{"compound": "GaPO4", "space_group": "I-4", "system": "+2.4% uniaxial strain along [110]", "method": "r2SCAN", "CBM effective mass [m_0]": 0.55}
{"compound": "LiCl", "space_group": "P63mc", "method": "PBE+D3", "remark": "without LO-TO splitting", "highest phonon wavenumber at q = 0 (without LO–TO splitting) [1/cm]": 391, "experiment": "LiCl (Fm-3m): highest zone-centre phonon 201 cm⁻¹ (film, far-infrared transmission)"}
{"compound": "GdRu2B2", "space_group": "Fddd", "method": "PBE+U", "net magnetization [μB/atom]": 1.41}
{"compound": "trigonal Li2AuCl3", "space_group": "P-3m1", "method": "PBE+D3", "formation energy per atom [eV atom⁻¹]": -1.23}
{"compound": "rhombohedral ordered In0.5Al1.5O3", "space_group": "R-3", "method": "PBEsol+D3(BJ)", "direction-averaged optical dielectric constant": 3.482, "directionally averaged long-wavelength refractive index": 1.866, "optical birefringence (extraordinary minus ordinary)": -0.105}
{"compound": "T′-La2CuO4", "space_group": "I4/mmm", "system": "+1% strain applied along the [100] axis", "method": "PBE+D3", "E_strain [meV atom⁻¹]": 0.652, "axial stress under uniaxial loading (tensile positive) [GPa]": 1.430}
{"compound": "monoclinic HfO2", "space_group": "P21/c", "system": "at 7.5 GPa", "method": "PBEsol", "calculated band gap [eV]": 4.25, "experiment": "HfO2 (monoclinic, P21/c) at ambient pressure: band gap 5.7 eV"}
{"compound": "trigonal ordered Ga0.75Al0.25As", "space_group": "P3m1", "system": "+3.6% strain along [0001], no Poisson relaxation", "method": "GFN1-xTB (tight binding)", "E_strain [meV atom⁻¹]": 10.27, "axial stress under uniaxial loading (tensile positive) [GPa]": 3.779}
{"compound": "GaSe", "system": "two-dimensional structure, uniaxial Δa/a0 = +0.8%, with a the shortest lattice vector", "method": "HSEsol", "calculated band gap [eV]": 2.94}
{"compound": "rhombohedral YGaO3", "space_group": "R-3c", "system": "in the YAlO3 lattice", "method": "HSE06", "calculated band gap [eV]": 6.73}
{"compound": "tetragonal AgCuIn2S4", "space_group": "I-4", "method": "HSE03", "calculated band gap [eV]": 1.05}
{"compound": "orthorhombic Fe2Co3PdNi2", "space_group": "Pmm2", "system": "+1.2% [001]/[010] shear strain", "method": "MACE-MPA-0 (machine-learned potential)", "E_strain [meV atom⁻¹]": 0.619, "tangential stress [GPa]": 1.386}
{"compound": "tetragonal In2GaAl3P6", "space_group": "P-4m2", "system": "-2% (110) biaxial strain", "method": "PET-OMat-S (machine-learned potential)", "E_strain [meV atom⁻¹]": 6.413, "mean in-plane stress σ∥ (positive = tensile) [GPa]": -2.338}
{"compound": "Hg3Cd3STe5", "space_group": "Pmmm", "method": "MACE-MPA-0 (machine-learned potential)", "remark": "without LO-TO splitting", "highest phonon wavenumber at q = 0 (without LO–TO splitting) [1/cm]": 150}
{"compound": "monoclinic Si", "space_group": "C2/m", "method": "PBEsol", "shortest Si–X distance (X in the first shell) [Å]": 2.316, "maximum distance from Si to its first-shell neighbors [Å]": 2.407}
{"compound": "Al2SeS", "space_group": "P-6m2", "method": "PET-OMat-S+D3(BJ) (machine-learned potential)", "formation energy per atom [eV atom⁻¹]": -0.77}
{"compound": "triclinic CaV2P4O14", "space_group": "P-1", "method": "r2SCAN", "largest local magnetic moment (spin contribution) [μB]": 1.880}
{"compound": "Ni2AgTe4", "space_group": "Fd-3m", "method": "PBEsol", "formation energy per atom [eV atom⁻¹]": -0.16}
{"compound": "trigonal Sr3MgNb2O9", "space_group": "P-3m1", "system": "in the Ba3MgNb2O9 lattice", "method": "PBE", "average nearest-neighbor distance [Å]": 2.170, "⟨dNN⟩ (Sr site, 12-fold coordination) [Å]": 2.915}
{"compound": "monoclinic Cu3Zn2Al5", "space_group": "Cm", "system": "+2.4% strain applied along the [001] axis", "method": "PBEsol", "unit cell dimension a [Å]": 12.06, "lattice parameter b [Å]": 4.112, "lattice constant c [Å]": 7.199, "theoretical density [g/cc]": 5.185, "average nearest-neighbor distance [Å]": 2.483, "shortest Zn–X distance (X in the first shell) [Å]": 2.481}
{"compound": "CdHfSb2", "space_group": "P3m1", "method": "HSEsol", "remark": "doubtful: the step to a band edge, which was taken from another method's bands, may not hold here", "calculated band gap [eV]": 0.37}
{"compound": "cubic ordered Sn0.5Ge0.5", "space_group": "F-43m", "method": "r2SCAN", "cell volume per atom [Å³ per atom]": 28.8}
{"compound": "tetragonal Fe2Co3Pt3", "space_group": "P-4m2", "system": "in the Fe2Co3Ni3 lattice", "method": "PBEsol", "remark": "doubtful", "DOS near EF (about ±0.2 eV) [states/eV per atom]": 1.131}
{"compound": "NaLaZr2O6", "space_group": "I-42m", "method": "PBE", "hole conductivity effective mass (directional harmonic mean) [m_0]": 1.274}
{"compound": "trigonal ordered W0.5Mo0.5S1.75Te0.25", "space_group": "P3m1", "system": "+2.25% (0001) biaxial strain", "method": "rev-vdW-DF2", "calculated band gap [eV]": 0.00}
{"compound": "monoclinic ordered Mg0.5Zn0.5O", "space_group": "C2/m", "system": "+2% strain applied along the [010] axis", "method": "MACE-MPA-0 (machine-learned potential)", "cell volume per atom [Å³ per atom]": 10.0}
{"compound": "monoclinic Co3Ni4Ag", "space_group": "P2/m", "method": "EAM (force field)", "bulk modulus K [GPa]": 147}
{"compound": "α-Sn", "space_group": "Fd-3m", "system": "at a pressure of 1.5 GPa", "method": "RPBE", "DOS near EF (about ±0.2 eV) [states/eV per atom]": 0.066}
{"compound": "orthorhombic ordered Ga0.5Al0.5N", "space_group": "Pmc21", "method": "PBE+D4", "calculated direct band gap [eV]": 3.060}
{"compound": "monoclinic In5N2P3", "space_group": "Cm", "method": "TPSS", "DOS near EF (about ±0.2 eV) [states/eV per atom]": 0.089}
{"compound": "CuPt-ordered In0.5Ga0.5P", "system": "+2% (0001) biaxial strain", "method": "GW (G₀W₀@PBEsol)", "calculated direct band gap [eV]": 0.866, "experiment": "unstrained In0.5Ga0.5P (CuPt-ordered, R3m): band gap 1.85 eV (298 K, ordered alloy, smallest gap observed)"}
{"compound": "monoclinic TaWNbP3", "space_group": "Cm", "method": "PET-OMAD-S (machine-learned potential)", "lowest zone-center optical phonon frequency (negative if imaginary) [1/cm]": 113.2}